Within optB88-vdW, RuIr in P-6m2 is found to have an electronic density of states near the Fermi level (within about 0.2 eV) of 0.976 states/eV per atom and an average vF of 5.107 10⁵ m/s. MoAg in Pmma (at the lattice parameters of MoIr) was studied in r²SCAN, where its electronic density of states near the Fermi level (within about 0.2 eV) equals 0.641 states/eV per atom, its average vF equals 4.837 10⁵ m/s, its intraband plasma frequency ωp (isotropic average) equals 5.777 eV and its orientationally averaged ρλ figure of merit equals 8.728 10⁻¹⁶ Ω m². Within PBEsol, NbSiAs in P4/nmm is found to have an electronic density of states near the Fermi level (within about 0.2 eV) of 0.197 states/eV per atom, an intraband plasma frequency ωp (isotropic average) of 2.056 eV, a Drude ħω_p (ab-plane component) of 2.126 eV, a c-axis unscreened plasma energy of 1.907 eV, an orientationally averaged ρλ figure of merit of 49.18 10⁻¹⁶ Ω m² and an ab-plane ρ × λ of 44.58 10⁻¹⁶ Ω m². L11 PtCu in R-3m (+2% (0001) biaxial strain) was studied in r²SCAN (remark: doubtful), where its electronic density of states near the Fermi level (within about 0.2 eV) equals 0.429 states/eV per atom and its ΔE vs. the undeformed cell equals 11.75 meV/atom. B2 TiOs was studied in revTPSS, where its electronic density of states near the Fermi level (within about 0.2 eV) equals 0.186 states/eV per atom and its average vF equals 7.714 10⁵ m/s. Within PBEsol, β-tin Si in I41/amd is found to have an electronic density of states near the Fermi level (within about 0.2 eV) of 0.352 states/eV per atom, an average vF of 12.63 10⁵ m/s and an energy relative to the diamond cubic phase of 185.8 meV/atom. Ti2TaRu3 in P4/mmm was studied in PBE (remark: doubtful), where its electronic density of states near the Fermi level (within about 0.2 eV) equals 0.538 states/eV per atom. InAl2P2Sb in P3m1 was studied in revTPSS, where its electronic density of states near the Fermi level (within about 0.2 eV) equals 0.145 states/eV per atom. Within PBEsol, B1 ZrN is found to have an electronic density of states near the Fermi level (within about 0.2 eV) of 0.328 states/eV per atom, an average vF of 10.30 10⁵ m/s, an intraband plasma frequency ωp (isotropic average) of 8.890 eV and an orientationally averaged ρλ figure of merit of 6.642 10⁻¹⁶ Ω m². Experiment gives ZrN (Fm-3m) a plasma energy of 8.07 eV (film, 295 K, Drude-Lorentz fit to published optical spectra). Within WC, AgHgS in Cmcm is found to have an electronic density of states near the Fermi level (within about 0.2 eV) of 0.384 states/eV per atom. α-LiBi was studied in r²SCAN, where its electronic density of states near the Fermi level (within about 0.2 eV) equals 0.317 states/eV per atom, its average vF equals 13.41 10⁵ m/s, its arithmetic mean of the Voigt and Reuss shear moduli equals 14.00 GPa, its Hill Young's modulus EH equals 37.41 GPa, its C11 equals 104.2 GPa and its C12 equals 9.32 GPa. beta-Sn in I41/amd was studied in r²SCAN, where its electronic density of states near the Fermi level (within about 0.2 eV) equals 0.429 states/eV per atom, its average vF equals 13.61 10⁵ m/s, its intraband plasma frequency ωp (isotropic average) equals 9.164 eV, its Drude ħω_p (ab-plane component) equals 9.405 eV, its c-axis unscreened plasma energy equals 8.661 eV and its orientationally averaged ρλ figure of merit equals 8.570 10⁻¹⁶ Ω m². Within LDA, AuCuIn2 in P-3m1 is found to have an electronic density of states near the Fermi level (within about 0.2 eV) of 0.401 states/eV per atom, an average vF of 10.50 10⁵ m/s, an intraband plasma frequency ωp (isotropic average) of 8.385 eV, a Drude ħω_p (ab-plane component) of 8.617 eV, a c-axis unscreened plasma energy of 7.899 eV and an orientationally averaged ρλ figure of merit of 8.265 10⁻¹⁶ Ω m². fluorite-type AuGa2 (+1.5% (001) biaxial strain) was studied in vdW-DF-C09, where its electronic density of states near the Fermi level (within about 0.2 eV) equals 0.322 states/eV per atom, its average vF equals 11.40 10⁵ m/s and its average in-plane stress (tensile positive) equals 0.763 GPa. Within PBE, B2 PdCu in Pm-3m (at 5 GPa) (remark: doubtful) is found to have an electronic density of states near the Fermi level (within about 0.2 eV) of 0.658 states/eV per atom. Within optB88-vdW, RuTl2 in Fddd (remark: doubtful) is found to have an electronic density of states near the Fermi level (within about 0.2 eV) of 0.203 states/eV per atom.